Simulation summary

formula	symmetry	functional	remark	result	experiment
CuCoAuSe3	Pca21	r²SCAN+rVV10	the magnetic order is undecided	total magnetic moment per atom 0.12 Bohr magnetons per atom	-
CaFeVO5	C2/c	r²SCAN+U	-	calculated density 3.82 g/cc; energy above the convex hull of competing phases 33 meV/atom	-
Mn2PdPt	Cmmm, #65	DFT (r2SCAN)	-	highest magnetic moment on any atom 4.08 μB; μ_0M_s 0.00 T; absolute DOS spin polarization at E_F 0.00 %; energy advantage of parallel spin alignment over the best alternative arrangement -181 meV per magnetic atom	Mn2PdPt (alloy, P4/mmm): ordered moment = 4.09 μB (for Mn, 296 K, neutron powder diffraction)
Ag2RhF6	P42/mnm, #136	DFT (r2SCAN)	-	highest magnetic moment on any atom 0.37 μB; μ_0M_s 0.09 T	-
Sr2ZnO2(SeO4)	Pca21, #29	r²SCAN+rVV10	-	total magnetic moment per atom 0.00 Bohr magnetons per atom	-
Fr2AgInF6	Fm-3m, #225	HSEsol	-	total magnetic moment per atom 0.00 Bohr magnetons per atom	-
Cd4Zn9Mn2Ge3S18	P3m1	DFT (r2SCAN)	-	calculated density 4.23 g/cc; energy above the convex hull of competing phases 54 meV/atom; cohesive energy of the solid 3.26 eV atom⁻¹	-
CuC5	Cmcm, #63	r²SCAN+rVV10	-	formation enthalpy 0.35 eV atom⁻¹	-
ZrV10O16	C222	r²SCAN+U	-	highest magnetic moment on any atom 1.76 μB; μ_0M_s 0.00 T; energy advantage of parallel spin alignment over the best alternative arrangement -60 meV per magnetic atom	-
Tc9Ge	Amm2	DFT (r2SCAN)	-	calculated density 11.18 g/cc; energy above the convex hull of competing phases 1 meV/atom; cohesive energy of the solid 6.07 eV atom⁻¹; total DOS at the Fermi energy 0.70 per eV per atom	-
Bi2MnSnS6	P-1, #2	r²SCAN+rVV10	-	calculated density 5.82 g/cc; energy above the convex hull of competing phases 36 meV/atom; cohesive energy of the solid 3.62 eV atom⁻¹	-
AgHf2BO6	P21/c	DFT (r2SCAN)	-	formation enthalpy -2.92 eV atom⁻¹	-
divanadium carbide	P-3m1, #164	DFT (r2SCAN)	-	bulk modulus B_0 237 GPa	-
ZrRuSe	F-43m, #216	the RPA on formation and cohesion (on r²SCAN's orbitals)	-	atomisation energy per atom within the random phase approximation (RPA) 5.66 eV atom⁻¹	-
BaNi3Se4	P21/m, #11	DFT (r2SCAN)	-	total magnetic moment per atom 0.00 Bohr magnetons per atom	-
(11-2) MnFeF5 surface	C2/c, #15	r²SCAN+U	-	surface energy σ 0.40 J/m²	-